Calculated properties

## CsBiSSe (R3m), -1.6% biaxial strain in the (0001) plane
PET-OMat-S (machine-learned potential) results
mean atomic volume: 32 A^3/atom

## tetragonal CaTiO3 (I4/mcm), -3% biaxial strain in the (001) plane
PBEsol+U results
theoretical bandgap energy: 2.9 eV
experimental value: unstrained CaTiO3 (Pnma): band gap 3.2 eV (powder, 295 K, UV-vis absorption)